DFT results

Co2 Ni1 (I4/mcm) by DFT-PBEsol => V/N 11 A^3/atom
B2 Fe2 Mn1 Pd1 (Cmm2), +1% biaxial strain in the (100) plane by DFT-PBEsol => V/N 10 A^3/atom
Fe1 Ga1 Mn1 O4 (Imma) by PBE+U => V/N 11 A^3/atom
Co4 Fe1 Mn1 Ni2 (P3m1), +1% biaxial strain in the (0001) plane by PET-OMat-S (machine-learned potential) => V/N 11 A^3/atom
C2 Nb1 Ta1 (P4/mmm) by PET-OMat-S (machine-learned potential) => V/N 11 A^3/atom
Mo2S3Te (P3m1), +0.75% uniaxial strain along [0001] by PET-OMat-S+D3(BJ) (machine-learned potential) => V/N 19 A^3/atom
As1 Ga2 P1 (Pmn2_1), -1% biaxial strain in the (001) plane by DFT (r2SCAN) => V/N 21 A^3/atom
Bi1 Br3 Cu1 Rb4 (P-6m2) by RPBE => V/N 51 A^3/atom
orthorhombic ZnGeN2 by DFT-PBEsol => V/N 11 A^3/atom; vs measured: volume 11.40 Å³/atom (diffraction)
As1 I1 W1 (Pm), -1.5% biaxial strain in the (001) plane by vdW-DF-C09 => V/N 22 A^3/atom
WMoAl10 (P312), -0.5% uniaxial strain along [11-20] by PET-OMAD-S (machine-learned potential) => V/N 15 A^3/atom
Mo4 S7 Se1 (Pm), +0.75% uniaxial strain along [010] by PBE+D3(BJ) => V/N 18 A^3/atom